Calculated properties

We ran DFT-PBEsol on ScAu2 (I4/mmm) and found that its electronic density of states near the Fermi level (within about 0.2 eV) is 0.350 states/eV per atom, its Fermi velocity averaged over the Fermi surface is 5.813 10⁵ m/s and its melting point is 1717 K. In experiments on ScAu2 (I4/mmm), the melting point is 1865 K (polycrystal, high-temperature DTA).
When a nanosheet of GeBi₂Te₄ is calculated with DFT-PBE, the unit-cell edge length a is 4.364 Å, the average distance from each atom to its closest neighbor is 3.047 Å, the vertical height h between the lowest and highest atoms is 11.06 Å, the shortest center-to-vertex distance in the Ge coordination polyhedron is 3.022 Å and the longest Ge–X distance (X = first-shell neighbor) is 3.022 Å.
When VPd₃Ni₂SiGe₂ (#6) (+2.4% biaxial strain in the (001) plane) is calculated with DFT-PBEsol, the average volume per atom is 13.6 Å³ per atom.
When NiSi2 (Fm-3m) (-1.5% uniaxial strain along [001]) is calculated with DFT (LDA), the electronic density of states near the Fermi level (within about 0.2 eV) is 0.290 states/eV per atom, the Fermi velocity averaged over the Fermi surface is 6.523 10⁵ m/s, the total energy per atom referenced to zero strain is 0.708 meV per atom and the uniaxial stress (+ tensile, − compressive) is -1.429 GPa.